Crystal  Space group  System  expt.  Functional  Remark  Result
magnesium mercury selenide (MgHg₃Se₄)  P-43m, No. 215  -  -  hybrid DFT (HSE06)  -  calculated least direct gap 0.73 eV
BaZr(BO3)2  R-3c  -  -  DFT (r2SCAN)  -  density 4.37 g/cm³; energy above competing phases -24 meV/atom; cohesive energy 6.89 eV/atom
cubic indium(III) phosphide  F-43m, No. 216  -  thermal conductivity 70 W/(m K) (cubic)  Boltzmann equation in r²SCAN+rVV10  -  share of the lattice thermal conductivity that is tunnelling between modes at 300 K by the Boltzmann equation in r2SCAN 0.40 %; ratio of the best direction's lattice thermal conductivity to the worst's at 300 K by the Boltzmann equation in r2SCAN 1.00; lattice thermal conductivity in its worst direction at 300 K by the Boltzmann equation in r2SCAN 70.79 W/(m K); mean width of the phonons, as a share of their frequency, at 300 K by the Boltzmann equation in r2SCAN 0.28 %; mean lattice thermal conductivity in r2SCAN with dispersion forces at 300 K 70.8 W/(m K)
CaPdBi₂ intermetallic  P4/nmm, No. 129  (100) face  -  DFT (r2SCAN)  perhaps lowered by a distortion  surface energy 0.6 J/m2
MgZn3Te4  I-42m  -  -  Boltzmann equation in r²SCAN  -  share of the lattice thermal conductivity that is tunnelling between modes at 300 K by the Boltzmann equation in r2SCAN 1.00 %; ratio of the best direction's lattice thermal conductivity to the worst's at 300 K by the Boltzmann equation in r2SCAN 1.06; lattice thermal conductivity in its worst direction at 300 K by the Boltzmann equation in r2SCAN 11.96 W/(m K); mean width of the phonons, as a share of their frequency, at 300 K by the Boltzmann equation in r2SCAN 1.00 %; mean lattice thermal conductivity at 300 K by the Boltzmann equation in r2SCAN 12.45 W/(m K)
SrLaAlO₄ (SLAO)  Cmcm, No. 63  -  SrLaAlO4 (tetragonal, I4/mmm): density 5.93 g/cm³  hybrid DFT (HSE06)  -  calculated least direct gap 4.67 eV; calculated band gap with spin-orbit coupling 4.68 eV; density 5.98 g/cm³; energy above competing phases 10 meV/atom
Cs₂AgCd intermetallic  Cmcm, No. 63  -  -  DFT (r2SCAN)  -  calculated band gap 0.0 eV
zirconium titanium nitride (ZrTi₃N₄)  R-3m, No. 166  -  -  DFT (r2SCAN)  -  logarithmic mean energy of the phonons that couple in r2SCAN 31.6 meV; London penetration depth without defects in r2SCAN 37 nm; coherence length without defects in r2SCAN 43 nm; spread of the superconducting gap over the Fermi surface in r2SCAN 33 %; product of λ and the phonons' mean square energy in r2SCAN 1223 meV²
TiCoGa₅ intermetallic  P4/mmm, No. 123  (113) face, spin-restricted  -  DFT (r2SCAN)  -  surface energy 1.1 J/m2
zinc vanadium oxide (ZnV₂O₄)  I4₁/a, No. 88  -  ZnV2O4 (Fd-3m): volume 10.62 Å³/atom (diffraction)  r²SCAN+U  -  volume 11 Å³/atom
calcium iridium phosphide (CaIr₂P₂)  P3₂21, No. 154  -  -  DFT (r2SCAN)  -  density 9.06 g/cm³; energy above competing phases -28 meV/atom; cohesive energy 5.65 eV/atom
ScNi₄In intermetallic  F-43m, No. 216  (111) face, spin-restricted  -  r²SCAN+rVV10  -  surface energy 2.1 J/m2
Ag₅Al₃ intermetallic  Amm2, No. 38  (100) face  -  DFT (r2SCAN)  -  surface energy 0.9 J/m2
potassium cobalt arsenide (KCo₂As₂)  I4/mmm, No. 139  -  -  r²SCAN+rVV10  -  shear modulus 38 GPa; Young's modulus 94 GPa
lithium titanium oxide (LiTi₃O₆)  Cm, No. 8  (401) face  -  DFT (r2SCAN)  -  surface energy 1.0 J/m2
ZnSb2F8  C2/m  -  -  hybrid DFT (HSE06)  -  calculated band gap 5.7 eV
chalcopyrite zinc tin antimonide  -  (102) face  -  r²SCAN+rVV10  -  surface energy 0.7 J/m2
Be₂Si₂As₃P  C2, No. 5  temperature: 300, mass of: Be, mass: 65.4  -  Boltzmann equation in the hybrid HSE06, with Be's mass set to 65.4  -  mean lattice thermal conductivity at 300 K by the Boltzmann equation in HSE06, with one element's mass changed 40.00 W/(m K); lattice thermal conductivity in its best direction at 300 K by the Boltzmann equation in HSE06, with one element's mass changed 40.71 W/(m K); lattice thermal conductivity in its worst direction at 300 K by the Boltzmann equation in HSE06, with one element's mass changed 38.89 W/(m K); ratio of the best direction's lattice thermal conductivity to the worst's at 300 K by the Boltzmann equation in HSE06, with one element's mass changed 1.05; mean lattice thermal conductivity with one isotope of each element at 300 K by the Boltzmann equation in HSE06, with one element's mass changed 40.11 W/(m K); mean width of the phonons, as a share of their frequency, at 300 K by the Boltzmann equation in HSE06, with one element's mass changed 0.38 %
Hf₂Se (dihafnium selenide)  Pnnm, No. 58  wavelength: 633, thickness: 10  -  r²SCAN+rVV10  -  yellowness b* 1; chroma C* 1; share of sunlight that a flat surface absorbs 46 %; transmittance of daylight through a film 10 nm thick 23 %; width of the hyperbolic range of photon energy 0.00 eV; contrast of the reflectance between polarisations at 633 nm 4 points
Ba4Sb2O  I4mm  -  -  r²SCAN+rVV10  -  density 5.33 g/cm³; energy above competing phases -66 meV/atom; cohesive energy 4.29 eV/atom
ZnBeO2  Pna21  temperature: 300  -  Boltzmann equation in r²SCAN  -  mean lattice thermal conductivity in r2SCAN at 300 K 22.9 W/(m K); lattice thermal conductivity in its worst direction at 300 K by the Boltzmann equation in r2SCAN 20.78 W/(m K); ratio of the best direction's lattice thermal conductivity to the worst's at 300 K by the Boltzmann equation in r2SCAN 1.15; mean width of the phonons, as a share of their frequency, at 300 K by the Boltzmann equation in r2SCAN 0.91 %; share of the lattice thermal conductivity that is tunnelling between modes at 300 K by the Boltzmann equation in r2SCAN 1.60 %
chalcopyrite MgSiAs2  I-42d  -  -  an optimally tuned hybrid (PBE-based, with a spin-orbit correction)  -  calculated excess of the least direct gap over the band gap, by the optimally tuned hybrid 0.00 eV
hafnium zirconium nitride (Hf₂ZrN₄)  Cmcm, No. 63  -  -  DFT (r2SCAN)  -  highest vibration at Γ, without the longitudinal shift 718 cm⁻¹
LiCaBi intermetallic  Pnma, No. 62  -  -  DFT (r2SCAN)  -  formation energy -1.0 eV/atom
Pt₂In intermetallic  I4₁/amd, No. 141  (001) face  -  DFT (r2SCAN)  -  surface energy 1.1 J/m2
Mg₅SeS₄  I4/m, No. 87  -  -  r²SCAN+rVV10  -  volume 18 Å³/atom
Cu2CdGeTeS3  Cm  (001) surface  -  DFT (r2SCAN)  -  surface energy 0.3 J/m2
platinum silicide (Pt₃Si₂)  Cmcm, No. 63  (130) face  -  DFT (r2SCAN)  -  surface energy 1.1 J/m2
uranium nickel germanide (UNiGe)  Pnma, No. 62  -  -  DFT (r2SCAN)  -  calculated band gap 0.0 eV
2H-SiC  P63mc  (11-20) surface  SiC (phase not stated): mean surface energy 2.8 J/m² (ceramic)  DFT (r2SCAN)  -  surface energy 2.9 J/m2
skippenite (Bi₂TeSe₂)  -  -  -  AMSET without the carriers' screening of phonons (r²SCAN's bands fitted to HSE06's, with spin-orbit coupling)  -  Seebeck coefficient with 10¹⁹ holes per cm³ at 300 K by AMSET 307 μV/K; rate at which polar phonons scatter holes in the pure crystal at 300 K 83.6 per ps; share of polar phonons in the pure crystal's scattering of holes at 300 K 87 %; conductivity with 10¹⁹ holes per cm³ at 300 K by AMSET 71 S/cm
TiTa₆Mo₅ intermetallic  P4/mmm, No. 123  -  -  r²SCAN+rVV10, for the best-conducting or the mean polarisation  above a zero of ε1 at 1.78 eV that is too damped to count  energy of the lowest plasmon for the best-conducting or the mean polarisation 14.81 eV